| compound | space group | case | method | remark | result | experiment |
|---|---|---|---|---|---|---|
| NbO2 | C2/m | on the lattice of VO2 | DFT (r2SCAN) | - | DOS within ~0.4 eV of E$_{F}$ 0.118 states/eV per atom | - |
| ZrTi$_{4}$V$_{2}$N$_{7}$ | R3m | +2% equibiaxial strain in (0001), other strain components zero | DFT (PBE) | - | DOS within ~0.4 eV of E$_{F}$ 0.578 states/eV per atom; average in-plane stress (σ$_{xx}$ + σ$_{yy}$)/2 (tensile > 0) 11.72 GPa | - |
| Zn$_{6}$B$_{2}$C$_{3}$O$_{3}$ | Pmm2 | - | DFT-LDA | - | DOS within ~0.4 eV of E$_{F}$ 0.190 states/eV per atom | - |
| CoNi$_{3}$Si$_{8}$ | C2/m | +2.4% shear deformation between [010] and [100] | DFT-LDA | - | DOS within ~0.4 eV of E$_{F}$ 0.189 states/eV per atom; E$_{strained}$ − E$_{unstrained}$ 1.506 meV/atom; τ 1.534 GPa | - |
| orthorhombic LaVO$_{3}$ | - | - | DFT (PBEsol) | - | DOS within ~0.4 eV of E$_{F}$ 0.491 states/eV per atom; spin polarization around the Fermi energy 95.93 %; maximum local spin moment 1.714 μB | ordered moment = 1.3 μB (distorted perovskite, for V, neutron scattering) |
| Ti$_{2}$NbCo$_{9}$ | Cmmm | [100] axis strained by +3.6%, remaining dimensions unchanged | DFT (PBEsol) | - | DOS within ~0.4 eV of E$_{F}$ 1.401 states/eV per atom; E$_{strained}$ − E$_{unstrained}$ 17.87 meV/atom; uniaxial stress (tension positive) 14.05 GPa | - |
| Li$_{13}$Al$_{5}$ | P$\bar{3}$m1 | - | r²SCAN+SOC | - | DOS within ~0.4 eV of E$_{F}$ 0.343 states/eV per atom | - |
| Co2Al13Cd | Amm2 | +0.5% biaxial strain in the (001) plane | WC | - | DOS within ~0.4 eV of E$_{F}$ 0.450 states/eV per atom | - |
| Fe3Pt4Ni5 | Pmmm | - | DFT-LDA | - | DOS within ~0.4 eV of E$_{F}$ 0.997 states/eV per atom; spin polarization around the Fermi energy -48.10 %; maximum local spin moment 2.930 μB | - |
| Nb$_{4}$MnS$_{8}$ | P6$_{3}$/mmc | - | DFT (PBEsol) | not the ground state | DOS within ~0.4 eV of E$_{F}$ 0.405 states/eV per atom; spin polarization around the Fermi energy 20.43 %; maximum local spin moment 2.994 μB | Mn0.25NbS2 (alloy): ordered moment = 3.4 μB (for Mn, 4.2 K) |
| HfCo4Al8 | I4/mmm | +4.5% biaxial strain in the (110) plane | DFT-LDA | - | DOS within ~0.4 eV of E$_{F}$ 0.637 states/eV per atom | - |
| Ba2Zr2V3O12 | R-3 | - | DFT (PBEsol) | - | DOS within ~0.4 eV of E$_{F}$ 0.425 states/eV per atom; maximum local spin moment 1.325 μB | - |
| Al8C3Sn3 | C2/m | at 2.5 GPa | DFT (PBEsol) | doubtful | DOS within ~0.4 eV of E$_{F}$ 0.256 states/eV per atom | - |
| MnFe2PtNi12 | R-3m | - | optB88-vdW | - | DOS within ~0.4 eV of E$_{F}$ 1.105 states/eV per atom; spin polarization around the Fermi energy -41.01 %; maximum local spin moment 3.048 μB | - |
| FeNi2Se4 | Fd-3m | - | DFT (PBEsol) | - | DOS within ~0.4 eV of E$_{F}$ 0.612 states/eV per atom | - |
| Mn3Cd3O8 | C2/m | +1.5% uniaxial strain along [010] | DFT-LDA | doubtful | DOS within ~0.4 eV of E$_{F}$ 0.220 states/eV per atom; spin polarization around the Fermi energy 48.53 % | - |
| Pt2S2SeTe | Cm | - | DFT (PBE) | - | DOS within ~0.4 eV of E$_{F}$ 0.250 states/eV per atom | - |
| Ag$_{5}$NiSn$_{2}$ | Pm | biaxially strained by +1.2% in the (100) plane | DFT (PBEsol) | - | DOS within ~0.4 eV of E$_{F}$ 0.393 states/eV per atom; E$_{strained}$ − E$_{unstrained}$ 1.928 meV/atom; average in-plane stress (σ$_{xx}$ + σ$_{yy}$)/2 (tensile > 0) 1.509 GPa | - |
| RuCoIrPdSi$_{8}$ | Pmm2 | - | RPBE | - | DOS within ~0.4 eV of E$_{F}$ 0.317 states/eV per atom | - |
| PdPt$_{2}$Se$_{3}$ | Cmc2$_{1}$ | - | DFT (PBEsol) | - | DOS within ~0.4 eV of E$_{F}$ 0.563 states/eV per atom | - |
| covellite CuS | P63/mmc | - | DFT-LDA | - | DOS within ~0.4 eV of E$_{F}$ 0.299 states/eV per atom | - |
| NiIn4 | Ccce | +1% biaxial strain in the (001) plane | DFT (PBEsol) | - | DOS within ~0.4 eV of E$_{F}$ 0.475 states/eV per atom; E$_{strained}$ − E$_{unstrained}$ 1.818 meV/atom; average in-plane stress (σ$_{xx}$ + σ$_{yy}$)/2 (tensile > 0) 1.347 GPa | - |
| ordered PbZnS$_{0.75}$Te$_{1.25}$ | P3m1 | at the lattice parameters of Hg$_{4}$Zn$_{4}$S$_{3}$Te$_{5}$ | DFT (PBEsol) | - | DOS within ~0.4 eV of E$_{F}$ 0.169 states/eV per atom | - |
| ordered W$_{0.5}$Mo$_{0.5}$Te$_{2}$ | P2$_{1}$/m | +1.6% equibiaxial strain in (001), other strain components zero | DFT (r2SCAN) | - | DOS within ~0.4 eV of E$_{F}$ 0.300 states/eV per atom | - |